First-principles data

crystal	symmetry	case	theory	remark	result	lab value
delafossite ScCuO2	R-3m	Se substituting for Cu, 1 in 7	BEEF-vdW	-	computed largest eigenvalue gap in the neighborhood of the Fermi level 1.897 eV; computed energy of the lowest unoccupied state relative to the highest occupied state 0.000 eV	undoped ScCuO2 (3-layer polytype, R-3m): optical gap = 3.88 eV (powder, UV-vis absorption spectra)
BaLaMnNbO6	P1	neutral O vacancy (site 1 of 6), 30-atom cell	AM05	not the ground state; doubtful	computed largest eigenvalue gap in the neighborhood of the Fermi level 0.473 eV; computed energy of the lowest unoccupied state relative to the highest occupied state 0.040 eV	-
cubic NbTa3K4O12	Im-3m	tungsten substitutional on tantalum, 1 in every 6 substituted	HISS	-	computed largest eigenvalue gap in the neighborhood of the Fermi level 3.385 eV; computed energy of the lowest unoccupied state relative to the highest occupied state 0.000 eV	-
In5AlAs2Sb4	Pm	-	HSE06 hybrid DFT	-	computed largest eigenvalue gap in the neighborhood of the Fermi level 0.373 eV; computed energy of the lowest unoccupied state relative to the highest occupied state 0.373 eV	-
orthorhombic CdMgSSe	Pmc21	antimony substitutional on selenium, 1 in every 8 substituted	DD-r2SCANH	-	computed largest eigenvalue gap in the neighborhood of the Fermi level 1.943 eV; computed energy of the lowest unoccupied state relative to the highest occupied state 1.943 eV; total spin moment ms of the cell 1 μB; largest local magnetic moment (spin contribution) 0.388 μB	-
monoclinic Ag4Rb2S3	C2/m	-	HSE06 hybrid DFT	-	computed largest eigenvalue gap in the neighborhood of the Fermi level 1.029 eV; computed energy of the lowest unoccupied state relative to the highest occupied state 1.029 eV	-
rhombohedral TaSc2LiO6	R3	neutral missing scandium atom (site 2 of 2), 70-atom supercell	HISS	doubtful	computed largest eigenvalue gap in the neighborhood of the Fermi level 3.121 eV	-
orthorhombic Cd8S5SeTe2	Pmm2	neutral missing tellurium atom, 32-atom supercell	r2SCAN+D4	-	computed largest eigenvalue gap in the neighborhood of the Fermi level 1.162 eV; computed energy of the lowest unoccupied state relative to the highest occupied state 1.162 eV	-
Mn2MgO8	-	tungsten substitutional on manganese in a sheet, 1 in every 6 substituted	HSE06 hybrid DFT	doubtful: differences from other cells or methods may come from unequal k-meshes, smearings or other settings	computed largest eigenvalue gap in the neighborhood of the Fermi level 2.086 eV; computed energy of the lowest unoccupied state relative to the highest occupied state 1.080 eV; largest local magnetic moment (spin contribution) 0.643 μB	-
monoclinic AuK2AsS4	P21/m	neutral missing potassium atom (6-fold site), 32-atom supercell	DFT (PBEsol)	-	computed largest eigenvalue gap in the neighborhood of the Fermi level 0.700 eV; computed energy of the lowest unoccupied state relative to the highest occupied state 0.000 eV	-
monoclinic Sn2Cd3MgO6	Pm	neutral cadmium-on-tin antisite (site 2 of 2), 24-atom supercell	r2SCAN0+SOC	-	computed largest eigenvalue gap in the neighborhood of the Fermi level 2.136 eV; computed energy of the lowest unoccupied state relative to the highest occupied state 2.136 eV	-
monoclinic AlSeAt	C2/m	-	DFT-LDA	-	computed largest eigenvalue gap in the neighborhood of the Fermi level 0.918 eV; computed energy of the lowest unoccupied state relative to the highest occupied state 0.918 eV	-
monoclinic lithium peroxide	C2/m	magnesium substitutional on lithium, 4.17% Mg-doped	HSE06 hybrid DFT	-	computed largest eigenvalue gap in the neighborhood of the Fermi level 3.182 eV; computed energy of the lowest unoccupied state relative to the highest occupied state 3.182 eV; total spin moment ms of the cell 1 μB; largest local magnetic moment (spin contribution) 0.496 μB	undoped LiO (P63/mmc): optical gap = 3.0 eV (powder, 295 K, UV/Vis diffuse reflectance)
K2NiF4-type dicalcium silicate	I4/mmm	-	HSE06 hybrid DFT	-	computed largest eigenvalue gap in the neighborhood of the Fermi level 6.201 eV; computed energy of the lowest unoccupied state relative to the highest occupied state 6.201 eV	-
trigonal GeBi4Se7	P-3m1	tin substitutional on bismuth (site 2 of 2), 1 in every 12 substituted	HSE06 hybrid DFT	doubtful	computed largest eigenvalue gap in the neighborhood of the Fermi level 0.321 eV	-
Ca8AuBi5	I-4	Na substituting for Ca (site 1 of 2), 6.25% Na	r2SCAN meta-GGA	-	computed largest eigenvalue gap in the neighborhood of the Fermi level 0.641 eV; computed energy of the lowest unoccupied state relative to the highest occupied state 0.000 eV	-
Cs2Hg3Se4	C2/m	neutral Cs vacancy, 36-atom cell	DFT-LDA	-	computed largest eigenvalue gap in the neighborhood of the Fermi level 0.776 eV; computed energy of the lowest unoccupied state relative to the highest occupied state 0.000 eV	undoped Cs2Hg3Se4 (Ibam): optical gap = 2.1 eV (at an unstated temperature)
2H-zinc sulphide	-	palladium substitutional on zinc, 1 in every 18 substituted	EV93	-	computed largest eigenvalue gap in the neighborhood of the Fermi level 1.936 eV; computed energy of the lowest unoccupied state relative to the highest occupied state 0.154 eV	undoped ZnS (2H, P63mc): band gap = 3.91 eV (2 K, gap at Gamma)
monoclinic Cd6SSe2Te3	Cm	antimony substitutional on tellurium (site 2 of 3), 11.1% Sb-doped	HSE06 hybrid DFT	-	computed largest eigenvalue gap in the neighborhood of the Fermi level 0.756 eV; computed energy of the lowest unoccupied state relative to the highest occupied state 0.000 eV	-
orthorhombic molybdenum tribromide	Pmmn	selenium substitutional on bromine (site 1 of 4), 1 in every 24 substituted	DFT-LDA	-	computed largest eigenvalue gap in the neighborhood of the Fermi level 0.292 eV; computed energy of the lowest unoccupied state relative to the highest occupied state 0.292 eV	-
tetragonal MnCuTlSe2	I-4m2	-	HSE06 hybrid DFT	not the ground state	computed largest eigenvalue gap in the neighborhood of the Fermi level 1.401 eV; computed energy of the lowest unoccupied state relative to the highest occupied state 1.401 eV; largest local magnetic moment (spin contribution) 4.478 μB	-
orthorhombic CrK2OF5	Cmcm	sulfur substitutional on fluorine (site 2 of 3), 10% S-doped	TM	-	computed largest eigenvalue gap in the neighborhood of the Fermi level 0.764 eV; computed energy of the lowest unoccupied state relative to the highest occupied state 0.764 eV	-
monoclinic NbFrOBr4	C2	neutral missing francium atom, 35-atom supercell	RS-DDH	doubtful	computed largest eigenvalue gap in the neighborhood of the Fermi level 1.996 eV	-
Cs4AuH3	Pmmm	Ag substituting for Au, 1 in 4	HSE06 hybrid DFT	-	computed largest eigenvalue gap in the neighborhood of the Fermi level 1.934 eV; computed energy of the lowest unoccupied state relative to the highest occupied state 1.934 eV	-
monoclinic PdMnO4	P21/c	neutral missing palladium atom, 36-atom supercell	HSE06 hybrid DFT	doubtful: a hybrid seldom loses a moment, so this one has probably kept a false state from its start	computed largest eigenvalue gap in the neighborhood of the Fermi level 1.061 eV; computed energy of the lowest unoccupied state relative to the highest occupied state 1.061 eV; total spin moment ms of the cell 0.000 μB; largest local magnetic moment (spin contribution) 2.868 μB	-
Cd4SSe2Te	Pma2	-	r2SCAN meta-GGA	-	computed largest eigenvalue gap in the neighborhood of the Fermi level 0.861 eV; computed energy of the lowest unoccupied state relative to the highest occupied state 0.861 eV	-
rhombohedral Bi2AuK5	R-3m	neutral potassium-on-gold antisite, 32-atom supercell	r2SCAN meta-GGA	doubtful	computed largest eigenvalue gap in the neighborhood of the Fermi level 0.669 eV; computed energy of the lowest unoccupied state relative to the highest occupied state 0.669 eV	-
Ca2SnO4	Pbam	Rh substituting for Ca, 1 in 8	HSE06 hybrid DFT	doubtful	computed largest eigenvalue gap in the neighborhood of the Fermi level 2.894 eV	undoped Ca2SnO4 (Pbam): band gap = 5.05 eV
orthorhombic dicalcium aluminate	Ima2	cadmium substitutional on aluminum (4-fold site), 1 in every 8 substituted	N12	doubtful: the moment doesn't fit the electron count, so bands are partly filled on this k-mesh	computed largest eigenvalue gap in the neighborhood of the Fermi level 3.344 eV; computed energy of the lowest unoccupied state relative to the highest occupied state 0.000 eV	-
cubic Ni2Sc2O7	Fd-3m	cobalt substitutional on nickel, 1 in every 8 substituted	HSE06 hybrid DFT	-	computed largest eigenvalue gap in the neighborhood of the Fermi level 2.060 eV; computed energy of the lowest unoccupied state relative to the highest occupied state 2.060 eV; total spin moment ms of the cell 1 μB; largest local magnetic moment (spin contribution) 1.017 μB	-
trigonal Zn3SSe2	P3m1	neutral hydrogen interstitial, 36-atom supercell	DFT (PBEsol)	doubtful: the moment doesn't fit the electron count, so bands are partly filled on this k-mesh	computed largest eigenvalue gap in the neighborhood of the Fermi level 1.037 eV; computed energy of the lowest unoccupied state relative to the highest occupied state 0.000 eV	-
tetragonal ZnMgRb2F6	P4/mmm	-	HSE06 hybrid DFT	-	computed largest eigenvalue gap in the neighborhood of the Fermi level 7.595 eV; computed energy of the lowest unoccupied state relative to the highest occupied state 7.595 eV	-